First-principles data

## Li-Sr-Mg compound LiSr4Mg (I422, no. 97), Va(Mg) (q = 0) defect, 24-atom supercell, elemental reference states
PBE results
remark: doubtful: it includes the strain energy of another functional's geometry
ΔE_f: 0.78 eV

## Cd6SSe5 (Cm, no. 8)
HSE06 results
theoretical largest energy gap near the Fermi level: 1.607 eV
theoretical HOMO-LUMO gap: 1.607 eV

## Sn2GeSe6 (P-31m), sheet, 1 layer
PBE results
conduction band minimum below the vacuum level: 5.34 eV

## InTe (indium telluride) (R3m, no. 160), ε_biaxial = +1.2%, strain plane (0001)
HSEsol results
theoretical largest energy gap near the Fermi level: 0.383 eV
theoretical HOMO-LUMO gap: 0.383 eV
expt.: unstrained InTe (I4/mcm): band gap = 0.22 eV (polycrystal, optical absorption)

## InAl2Sb3 (indium aluminum antimonide) (P3m1, no. 156), (11-20) surface plane, 8.9 Å thick film
r2SCAN results
conduction band minimum below the vacuum level: 3.96 eV

## Sc6FeSb2 (scandium iron antimonide) (P-62m, no. 189), Pb(Sb) defect, on 1 of 6 sublattice sites
PBEsol results
ΔE_sub: 1.17 eV

## L10 AuCu (P4/mmm), Ag substituting for Cu, 25% Ag
PBEsol results
average DOS within approximately ±0.4 eV of the Fermi level: 0.281 states/eV per atom

## BiSbSeTe2, Va(Te) (q = 0) defect (next to 1 Bi and 2 Sb) in a sheet, 20-atom supercell
PBE0@PBE results
ionization potential (IP): 5.05 eV

## HgCd5Se2Te4 (P3m1, no. 156), Bi(Se) defect (site 2 of 2), on 1 of 6 sublattice sites
PBE results
remark: doubtful: the moment doesn't fit the electron count, so bands are partly filled on this k-mesh
total spin magnetic moment of the cell: 0.562 μB
maximum local spin moment: 0.130 μB

## SnSi3 (C2/m), (100) surface, 9.9 Å film, hydrogen-capped
HSE06@PBE results
ionization potential (IP): 5.00 eV

## OsFe2NiB4 (osmium iron nickel boride) (Pm, no. 6)
PET-OMat-S (machine-learned potential) results
G_VRH: 110.9 GPa
aggregate Young's modulus Y (VRH): 290.6 GPa
maximum zone-centre phonon frequency ω_max of the modelled cell: 730.0 cm^-1
mixing enthalpy with respect to Pm OsFe3B4 and Pm OsNi3B4: -8.170 meV/atom

## Pb4SeS3, two-dimensional crystal
PBEsol results
remark: doubtful
ionization potential (IP): 4.39 eV

## InAsSb2Se2Te4 (Imm2, no. 44)
PBEsol results
average volume per atom: 27.4 Å3/atom

## (11-20)-oriented Ca2NH surface (P-3m1, no. 164), 5.3 Å thick film
PBEsol+D3 results
ionization potential (IP): 2.62 eV

## BaN2 (barium nitride) (C2/c, no. 15), (010) surface plane, 8.7 Å thick film
r2SCAN results
theoretical band gap E_g: 0.00 eV

## ZnCd3Te2Se2 (Cmm2, no. 35), Va(Cd) (q = 0) defect (site 1 of 2), 32-atom supercell
RPBE+D3 results
remark: doubtful: the moment doesn't fit the electron count, so bands are partly filled on this k-mesh
total spin magnetic moment of the cell: 0.600 μB
maximum local spin moment: 0.070 μB

## double perovskite MoNiSr2O6 (I4/m, no. 87)
PBE results
maximum local spin moment: 1.703 μB
expt.: ordered moment = 1.92 μB (for Ni, 2 K, neutron powder diffraction)

## Hf3Se5Te (R3, no. 146)
r2SCAN+rVV10 results
remark: doubtful: it includes the strain energy of another functional's geometry
E_form: -1.45 eV/atom

## AlZr2C MAX phase (P6_3/mmc, no. 194), Va(C) (q = 0) defect, 32-atom supercell, elemental reference states
PBEsol results
ΔE_f: 2.96 eV

## (111)-oriented α-Sn surface, slab thickness 11.3 Å, H-passivated
r2SCAN+rVV10 results
ionization potential (IP): 4.70 eV

## Ga4N2PAs (P3m1, no. 156), Va(N) (q = 0) defect (site 2 of 2), 32-atom supercell, elemental reference states
PBE results
ΔE_f: 1.46 eV

## Co-Sn compound CoSn2 (I4/mcm, no. 140), (101) surface plane, 4.1 Å thick film
PBE results
remark: doubtful: it includes the strain energy of another functional's geometry
surface energy per unit area: 0.65 J/m2

## KNbO3 (potassium niobium oxide) (Amm2, no. 38), Va(K) (q = 0) defect, 30-atom supercell
PBE0 results
theoretical HOMO-LUMO gap: 0.000 eV

## InAlSbBi (R3m), (11-20) surface, 4.6 Å film
HSE06 results
conduction band minimum below the vacuum level: 3.52 eV